{"formula": "LiScAlNbO6", "sg": "Pm, monoclinic", "xc": "vdW-DF-cx", "remark": "doubtful", "hole mass (harmonic mean over directions) [m_e]": 3.917}
{"formula": "HfNb4C2N3", "sg": "R3m, rhombohedral", "case": "+0.8% biaxial strain in the (0001) plane", "xc": "PBEsol", "lattice constant a [Å]": 3.158, "lattice constant c [Å]": 38.23, "density [g/cm³]": 9.297, "mean distance to the nearest neighbour [Å]": 2.206, "shortest distance from N to its first shell of neighbours [Å]": 2.181, "longest distance from N to its first shell of neighbours [Å]": 2.268}
{"formula": "Mg2SbBr", "sg": "R-3m", "xc": "r²SCAN", "energy of formation [eV per atom]": -0.8}
{"formula": "AlVRe2", "sg": "F-43m", "case": "+3% uniaxial strain along [001]", "xc": "rSCAN", "computed band gap [eV]": 0.0}
{"formula": "In3N2As", "sg": "Imm2, orthorhombic", "case": "+2% biaxial strain in the (001) plane", "xc": "PBEsol", "lattice constant a [Å]": 3.808, "lattice constant b [Å]": 11.59, "lattice constant c [Å]": 5.205, "density [g/cm³]": 6.466, "mean distance to the nearest neighbour [Å]": 2.246, "shortest distance from As to its first shell of neighbours [Å]": 2.582}
{"formula": "Sr2InSbN4", "sg": "C2/m", "case": "+1.5% biaxial strain in the (001) plane, other dimensions held", "xc": "PET-OMat-S (machine-learned potential)", "energy relative to the unstrained cell [meV/atom]": 5.540, "mean in-plane stress, positive in tension [GPa]": 3.799}
{"formula": "ordered Si0.5Ge0.5", "sg": "P3m1, trigonal", "case": "+1% biaxial strain in the (10-10) plane", "xc": "GFN1-xTB (tight binding)", "volume [Å³ per atom]": 23}
{"formula": "Ca2LaCP", "sg": "P4mm", "case": "at 6 GPa", "xc": "PBEsol+SOC", "density of states within about 0.2 eV of the Fermi level [states/eV per atom]": 0.314}
{"formula": "sodium iron trifluoride", "sg": "Cmcm, orthorhombic", "case": "+1% biaxial strain in the (010) plane", "xc": "MACE-MPA-0 (machine-learned potential)", "volume [Å³ per atom]": 13, "experimental value": "unstrained NaFeF3 (Cmcm): volume = 11.95 Å³/atom (300 K, diffraction)"}
{"formula": "KFeSSe", "sg": "Cc", "case": "+2.4% biaxial strain in the (001) plane", "xc": "PBE", "remark": "not the ground state", "density of states within about 0.2 eV of the Fermi level [states/eV per atom]": 0.523, "spin polarisation near the Fermi level [%]": 50.59, "largest spin moment on one atom [μB]": 2.213, "energy relative to the unstrained cell [meV/atom]": 2.559, "mean in-plane stress, positive in tension [GPa]": 0.647}
{"formula": "TiWCo4", "sg": "F-43m", "case": "+1.5% biaxial strain in the (111) plane", "xc": "MACE-MPA-0 (machine-learned potential)", "energy relative to the unstrained cell [meV/atom]": 5.592, "mean in-plane stress, positive in tension [GPa]": 4.760}
{"formula": "PbSnMoO6", "sg": "P312", "xc": "PBEsol", "density [g/cm³]": 6.678, "mean distance to the nearest neighbour [Å]": 2.011, "lattice constant a [Å]": 5.361, "lattice constant c [Å]": 5.174, "mean distance from the Pb site to its 6 nearest neighbours [Å]": 2.541}
{"formula": "ZrSiGe2O8", "sg": "P-1, triclinic", "xc": "PBE", "energy of formation [eV per atom]": -2.2}
{"formula": "molybdenum disulfide", "case": "two-dimensional crystal, on the lattice of MoSe2", "xc": "LDA", "electron affinity [eV]": 4.8}
{"formula": "marcasite-type ruthenium diantimonide", "case": "+1% biaxial strain in the (001) plane", "xc": "LDA", "computed band gap [eV]": 0.0, "experimental value": "unstrained RuSb2 (marcasite, Pnnm): band gap = 0.29 eV (single crystal, electrical resistivity)"}
{"formula": "GeSc2Se2Te2", "sg": "I-4m2", "xc": "PET-OMat-S (machine-learned potential)", "volume [Å³ per atom]": 27}
{"formula": "In2GaAlSe6", "sg": "P-6m2, hexagonal", "xc": "SevenNet-0 (machine-learned potential)", "shear modulus (Hill average) [GPa]": 6.03, "Young's modulus (Hill average) [GPa]": 17.44, "elastic constant C11 [GPa]": 63.13, "elastic constant C12 [GPa]": 62.53, "elastic constant C13 [GPa]": 39.85, "elastic constant C33 [GPa]": 77.37}
{"formula": "Zn4Sb2S", "sg": "P4/mmm, tetragonal", "xc": "PBE", "remark": "doubtful", "density of states within about 0.2 eV of the Fermi level [states/eV per atom]": 0.354}
{"formula": "Mo4SSe4Te3", "sg": "Pm, monoclinic", "xc": "rVV10", "lattice constant a [Å]": 5.906, "lattice constant b [Å]": 3.427, "lattice constant c [Å]": 13.63, "density [g/cm³]": 6.712, "mean distance to the nearest neighbour [Å]": 2.583, "β of the conventional cell [°]": 91.62}
{"formula": "AuAg2Bi2", "sg": "Cmce, orthorhombic", "case": "at 0.5 GPa", "xc": "PBEsol", "density of states within about 0.2 eV of the Fermi level [states/eV per atom]": 0.414}
{"formula": "gamma-TiCu", "sg": "P4/nmm", "case": "+0.75% uniaxial strain along [110]", "xc": "r²SCAN", "density of states within about 0.2 eV of the Fermi level [states/eV per atom]": 0.578, "mean Fermi velocity [10⁵ m/s]": 3.902, "energy relative to the unstrained cell [meV/atom]": 0.280, "uniaxial stress, positive in tension [GPa]": 1.394}
{"formula": "ScZnAlO4", "sg": "R3m", "case": "-1.5% biaxial strain in the (0001) plane", "xc": "PBE", "mean electron mass [electron masses]": 0.42}
{"formula": "ordered Hf0.5Zr0.5O2", "sg": "Pc, monoclinic", "case": "-1.5% biaxial strain in the (100) plane", "xc": "PET-OMAD-S (machine-learned potential)", "energy relative to the unstrained cell [meV/atom]": 5.985, "mean in-plane stress, positive in tension [GPa]": -5.489}
{"formula": "MoReP2Cl2", "sg": "Cm, monoclinic", "xc": "LDA", "remark": "doubtful: it includes the strain energy of another functional's geometry", "energy of formation [eV per atom]": -0.3}